DFT results

According to r2SCAN, NbO-type tungsten mononitride (remark: without LO-TO splitting) has a highest phonon wavenumber at q = 0 (without LO–TO splitting) of 600 1/cm. According to HSEsol, ZnLiCu₂La₄Si₄ (No. 44) has an average volume per atom of 21.5 Å3/atom. At the PBEsol level, Sn4SSeTe2 (R3m) (+2.4% biaxial strain in the (11-20) plane) (remark: doubtful: the cells may differ in a second way, such as a distortion that only some of them made, so their differences needn't come from the stated change) shows a strain energy Es of 7.127 meV/atom. According to PBEsol, IrRhSrGe₂ (No. 119) has a room-temperature resistivity of 16.7 μΩ cm. At the LDA level, ordered In₀.₂₅Al₀.₇₅P₀.₅Sb₀.₅ (No. 35) shows a hole conductivity effective mass (directional harmonic mean) of 0.321 m0. According to PBEsol, AlNaS₂ (No. 166) has a ΔEf of -0.99 eV per atom. At the PET-MAD-S 1.6 (machine-learned potential) level, ZrSi₂C₃ (No. 44) (-3.6% biaxial strain in the (100) plane) shows a strain energy Es of 40.94 meV/atom and an average in-plane stress (σxx + σyy)/2 (tensile > 0) of -15.61 GPa. At the r2SCAN level, CdAg₂Se₄ (No. 88) (at 6 GPa) shows a lowest optical phonon frequency at Γ (imaginary shown as negative) of -33.06 1/cm. According to HSE06, chalcopyrite silver thiogallate (+3% biaxial strain in the (110) plane) (remark: doubtful: two programs disagree under PBEsol) has a computed band gap of 2.12 eV. In experiments on unstrained AgGaS2 (chalcopyrite, I-42d), the band gap is 2.75 eV. According to r2SCAN, ordered Cd₀.₂₅Mg₀.₇₅Se₀.₂₅Te₀.₇₅ (No. 156) (remark: without LO-TO splitting) has a highest phonon wavenumber at q = 0 (without LO–TO splitting) of 302 1/cm. At the r2SCAN level, WCu₂MgO₆ (No. 146) shows a highest spin magnetic moment among all atomic sites of 0.740 μB. At the r2SCAN level, ScYAs₂ (No. 166) shows a K0 of 86 GPa. According to PET-OMat-S (machine-learned potential), VTa₅C₆ (No. 164) (remark: without LO-TO splitting) has a highest phonon wavenumber at q = 0 (without LO–TO splitting) of 661 1/cm. According to rVV10, Ge₂Te₃ (No. 166) has a lowest optical phonon frequency at Γ (imaginary shown as negative) of 48.76 1/cm. At the HSE06 level, Ag₄Au (No. 87) (at 5 GPa) shows a lowest optical phonon frequency at Γ (imaginary shown as negative) of 94.08 1/cm. At the HSE06 level, AlB2-type TiB2 (P6/mmm) (-1.5% uniaxial strain along [11-20]) shows an average volume per atom of 8.3 Å3/atom. When unstrained TiB2 (P6/mmm) is measured, the volume is 8.59 Å³/atom (diffraction). According to HSE06, HfSc₂MgO₆ (No. 148) has a computed band gap of 6.49 eV. At the HSE06 level, Ba2AlNbO6 (Fm-3m) shows a computed smallest valence-to-conduction band gap at the same k-point of 4.497 eV. According to PBEsol, Sn3SiGe4 (R3m) (remark: without LO-TO splitting) has a highest phonon wavenumber at q = 0 (without LO–TO splitting) of 359 1/cm. According to PET-OMAD-S (machine-learned potential), W₅Nb₂ (No. 166) (remark: without LO-TO splitting) has a highest phonon wavenumber at q = 0 (without LO–TO splitting) of 229 1/cm. According to PBEsol, In2PAs (P3m1) (-2.4% biaxial strain in the (0001) plane) has a strain energy Es of 12.88 meV/atom and an average in-plane stress (σxx + σyy)/2 (tensile > 0) of -3.300 GPa. According to PBEsol, CsBC (No. 187) has a K0 of 112 GPa. According to M11-L, NaGeP (P63mc) has a computed smallest valence-to-conduction band gap at the same k-point of 1.585 eV. At the r2SCAN level, MgHg3O4 (I4/mmm) (remark: doubtful) shows a c of 10.45 Å. According to r2SCAN, Ni₂Nb (No. 71) (+3.6% biaxial strain in the (001) plane) has a lattice parameter a of 2.905 Å, a lattice parameter b of 3.614 Å, a c of 7.671 Å, a mass per unit volume of 8.672 g/cm³, a mean nearest-neighbour distance of 2.538 Å and a smallest first-neighbour distance of nickel of 2.538 Å. At the PBEsol level, Sc2GaC (R3m) shows a K0 of 92 GPa. According to r²SCAN+D3(BJ), BiSb₃S₄Br₄ (No. 1) has a maximum zone-centre vibrational frequency of the computational cell of 324.8 1/cm and an alloy formation enthalpy from the C2/m parent compounds SbSBr and BiSBr of -2.796 meV/atom. According to PBEsol, AlPt₂ (No. 139) has an average volume per atom of 14.4 Å3/atom. At the PBEsol level, ordered Mg₀.₅Zn₀.₅S₀.₇₅Te₀.₂₅ (No. 160) (+1.5% biaxial strain in the (0001) plane) shows an average volume per atom of 23.5 Å3/atom. According to PBEsol, LuNaPoTe (No. 160) (1 + 1 superlattice) has a ΔEf of -1.10 eV per atom. At the r2SCAN level, wurtzite CdS (P63mc) (-1% uniaxial strain along [1-100]) shows a ⟨ε⊥⟩ of 0.366 %. At the PBEsol level, lithium peroxide (No. 136) (-2% biaxial strain in the (001) plane) shows a strain energy Es of 1.902 meV/atom and an average in-plane stress (σxx + σyy)/2 (tensile > 0) of -1.114 GPa.